DFT results

r2SCAN meta-GGA gives Na₆OSe₂ in No. 164 a volume of 20 Å³ per atom. r2SCAN meta-GGA predicts that CsTiO₆I in No. 149 (biaxial ε_∥ = -3%, (0001) plane) has a volume of 17 Å³ per atom. Experiment gives LaIrSi3 (I4mm) a volume of 17.99 Å³/atom (diffraction). DFT (PBEsol) gives LaIrSi₃ in No. 107 a volume of 18 Å³ per atom. r2SCAN+rVV10 predicts that SnMgSe2 in P63mc has a volume of 28 Å³ per atom. r2SCAN+D3(BJ) gives Hg3As2Br2 in P-1 a volume of 30 Å³ per atom. Stillinger-Weber (force field) gives ordered ZnS₀.₂₅Se₀.₇₅ in No. 8 (biaxial ε_∥ = -1.5%, (001) plane) a volume of 22 Å³ per atom. DFT (PBEsol) gives FeTl₃ in No. 136 a volume of 23 Å³ per atom. DFT-LDA gives SnPb2SiO8 in C2/m a volume of 11 Å³ per atom. MACE-MPA-0 (machine-learned potential) predicts that BaPdSn2 in R-3m has a volume of 29 Å³ per atom. TM gives gamma-Ge3N4 in Fd-3m (at 5 GPa) a volume of 10 Å³ per atom. r2SCAN meta-GGA gives LuScHf₂Ge₈ in No. 8 a volume of 18 Å³ per atom. DFT (PBEsol) gives TiMoSi₂C₄ in No. 156 (under an applied pressure of 4 GPa) a volume of 11 Å³ per atom. r2SCAN meta-GGA predicts that SrAgGe₃ in No. 107 has a volume of 22 Å³ per atom. rev-vdW-DF2 predicts that Zr₃S₂Se₂Te₂ in No. 156 has a volume of 26 Å³ per atom. SevenNet-l3i5 (machine-learned potential) gives MoP₂ in No. 12 (under an applied pressure of 12 GPa) a volume of 14 Å³ per atom. HSE03 predicts that NbRh₃Ga₂ in No. 123 has a volume of 14 Å³ per atom. optB88-vdW predicts that Ir₂RhAl₃ in No. 65 has a volume of 14 Å³ per atom. DFT (PBEsol) gives SrMgInAl₂ in No. 44 a volume of 24 Å³ per atom. BEEF-vdW predicts that W4Nb in P-1 has a volume of 17 Å³ per atom. r2SCAN+D3(BJ) predicts that Na₃TaSe₃S in No. 8 has a volume of 30 Å³ per atom. HSE06 hybrid DFT gives HfMo in No. 227 a volume of 18 Å³ per atom. BEEF-vdW gives HfSn₄Se₉Te in No. 156 a volume of 30 Å³ per atom. Experiment gives unstrained Ni3Sn (P63/mmc) a volume of 12.89 Å³/atom (diffraction). DFT (PBEsol) predicts that Ni3Sn in P63/mmc (+0.8% biaxial strain in the (0001) plane) has a volume of 13 Å³ per atom. DFT (PBEsol) predicts that LiMgPdSn-type VFeCoSi has a volume of 11 Å³ per atom. HSE03 gives YPd in No. 63 (uniaxial strain ε = -2.4% along [010]) a volume of 22 Å³ per atom. HSE06 hybrid DFT gives VMoF₆ in No. 148 (uniaxial strain ε = +2.25% along [11-20]) a volume of 14 Å³ per atom. r2SCAN meta-GGA predicts that Rb₂LaBiS₄ in No. 10 has a volume of 30 Å³ per atom. Experiment gives ZnO (P63mc) a volume of 11.80 Å³/atom (diffraction). PBEsol+D3 predicts that ZnO in No. 156 has a volume of 12 Å³ per atom. PET-OMat-S (machine-learned potential) predicts that ordered In₀.₅Ga₀.₅N in No. 166 has a volume of 11 Å³ per atom. PET-OMat-S (machine-learned potential) predicts that ScZr₂ZnN in No. 123 has a volume of 17 Å³ per atom. DFT (PBEsol) gives TiCrC₂ in No. 160 a volume of 9 Å³ per atom. DFT (PBEsol) predicts that ordered CdS₀.₂₅Se₀.₇₅ in No. 160 (biaxial ε_∥ = +1%, (0001) plane) has a volume of 28 Å³ per atom.